Simulation summary

WC predicts that AlIn3P4 in P-43m (remark: without LO-TO splitting) has a highest-frequency Γ mode without LO–TO splitting of 398 cm^-1.

DFT (PBE) predicts that HgZnSeTe in R3m (remark: without LO-TO splitting) has a highest-frequency Γ mode without LO–TO splitting of 164 cm^-1.

DFT (PBEsol) gives wurtzite magnesia in P6_3mc (-3% biaxial strain in the (11-20) plane) (remark: without LO-TO splitting) a highest-frequency Γ mode without LO–TO splitting of 561 cm^-1. As measured, unstrained MgO (rocksalt, Fm-3m) has a highest zone-centre phonon of 401 cm⁻¹ (powder, IR absorption).

SevenNet-l3i5 (machine-learned potential) predicts that La3RuAl2O9 in P4/mmm (remark: without LO-TO splitting) has a highest-frequency Γ mode without LO–TO splitting of 726 cm^-1.